DFT results

Calculations on the (001) surface of monoclinic Ga$_5$Au$_2$ (space group C2/c, no. 15) (9.8 Å slab) with DFT-PBEsol yield a work function Φ of 4.29 eV. With hybrid DFT (HSE06), we obtain for the (110) surface of BaCuSn (space group C2/m) (8.3 Å film) (remark: doubtful: it includes the strain energy of another functional's geometry) a surface energy γ of 0.70 J/m². Calculations on P$_{\mathrm{O}}$ (site 2 of 3) in monoclinic GeS$_2$O$_8$ (space group C2/m, no. 12) (1 out of 24) with r2SCAN+D3(BJ) yield a substitution energy E$_{sub}$ of 4.78 eV. With DFT (r2SCAN), we obtain for the (100) surface of MoCuO$_4$-III (space group P$\bar{1}$, no. 2) (13.9 Å slab) (remark: not the ground state) a net spin moment of 0.17 μB per atom. With r2SCAN+rVV10, we obtain for monoclinic Ag$_2$ThNa$_2$Se$_4$ (space group C2/m, no. 12) a theoretical widest DOS gap near the Fermi level E$_F$ of 1.467 eV and a theoretical ε(lowest unoccupied) − ε(highest occupied) of 1.467 eV. With hybrid DFT (HSE06), we obtain for tetragonal Sc$_4$Y$_2$Ge$_3$O$_2$ (space group I4/mmm, no. 139) a density of states within about 0.4 eV of the Fermi energy of 0.413 states/eV per atom. With DFT-PBEsol, we obtain for monoclinic In$_2$Au$_3$Pd$_4$ (space group C2/m, no. 12) a lowest zone-centre optic mode frequency (negative when imaginary) of 52.51 cm⁻¹. With hybrid DFT (HSE06), we obtain for the (010) surface of orthorhombic MgBaF$_4$ (space group Cmc2$_1$, no. 36) (7.3 Å slab) a valence band maximum below the vacuum level of 9.63 eV. Calculations on neutral V$_{\mathrm{Te}}$ (next to 2 Cd and 2 Mg) in orthorhombic HgCd$_2$MgTe$_4$ (space group Amm2, no. 38) (32 atoms/cell) with DD-PBE0 yield a theoretical widest DOS gap near the Fermi level E$_F$ of 1.315 eV and a theoretical ε(lowest unoccupied) − ε(highest occupied) of 1.315 eV. Calculations on triclinic Ti$_3$Pb$_2$O$_8$ (space group P$\bar{1}$, no. 2) with DFT-PBEsol yield a theoretical widest DOS gap near the Fermi level E$_F$ of 1.547 eV and a theoretical ε(lowest unoccupied) − ε(highest occupied) of 1.547 eV. With DFT (LDA), we obtain for D019 Mn$_3$Ge a density of states within about 0.4 eV of the Fermi energy of 0.948 states/eV per atom, a degree of spin polarisation around E$_F$ of -21.22 % and a highest spin magnetic moment among all atomic sites of 3.249 μB. Measurements on it find an ordered moment of 2 μB (hexagonal, for Mn, neutron diffraction). Calculations on the (100) surface of orthorhombic VZnO$_3$ (space group Pnma, no. 62) (7.7 Å slab) with DFT (r2SCAN) yield a mean NN distance of 1.842 Å, a film thickness measured between the outermost atomic centers of 7.260 Å and a shortest interatomic contact of 1.711 Å. Calculations on monoclinic Ni$_3$Pt$_2$Co$_2$ (space group C2/m, no. 12) with BEEF-vdW (remark: doubtful: it includes the strain energy of another functional's geometry) yield a ΔH$_f$ of -0.04 eV per atom. Calculations on Sn substituting for Si (site 3 of 3) in Y2Ir3GaSi4 (space group C222) (1 in 12) with hybrid DFT (HSE06) yield a density of states within about 0.4 eV of the Fermi energy of 0.358 states/eV per atom. Calculations on tetragonal GaAgS$_2$ (space group I4/mcm, no. 140) with hybrid DFT (HSE06) yield an optical transition energy (median) of 6.446 eV. With hybrid DFT (HSE06), we obtain for CaMg2Al2N4 (space group Cm) a volume per atom of 11.9 Å^3/atom. Calculations on the (100) surface of orthorhombic CdSrBaAs$_2$ (space group Cmc2$_1$, no. 36) (6.7 Å slab) with r2SCAN+D3(BJ)-ATM yield a surface energy γ of 0.99 J/m². Calculations on the (100) surface of orthorhombic Cd$_3$Mg$_2$S$_4$Se (space group Imm2, no. 44) (8.2 Å slab) with HSE03 yield a theoretical minimum vertical band gap of 2.884 eV. With DFT (r2SCAN), we obtain for monoclinic Hf$_3$Ba$_3$AsP$_5$ (space group Cm, no. 8) an incompressibility of 75 GPa. Calculations on neutral H$_{\mathrm{i}}$ in cubic IrCaNaH$_6$ (space group F$\bar{4}$3m, no. 216) (72 atoms/cell) with r2SCAN+D3(BJ) (remark: doubtful) yield a total spin moment per cell of 0.000 μB and a highest spin magnetic moment among all atomic sites of 0.000 μB. Calculations on the (010) surface of monoclinic BiNa$_3$O$_4$ (space group P2/c, no. 13) (13.4 Å slab) with HSE06@PBE yield a theoretical E$_{gap}$ of 2.55 eV. When bulk BiNa3O4 (monoclinic, P2/c) is measured, the band gap is 2.61 eV (powder). With DFT-PBEsol, we obtain for the (100) surface of tetragonal HfNi$_2$Ge$_2$ (space group P4/nmm, no. 129) (3.8 Å slab) a surface energy γ of 1.53 J/m². With DFT-PBEsol, we obtain for a neutral In vacancy (site 2 of 3) in AlGaIn3Sb5 (space group Imm2) (30-atom cell, μi = μi(pure element)) a formation energy E$_f$ of 2.22 eV. Calculations on trigonal Sn$_2$HfS$_2$Se$_4$ (space group P3m1, no. 156) with r2SCAN+D3(BJ) yield a cell length a of 3.753 Å and a c lattice constant of 18.43 Å.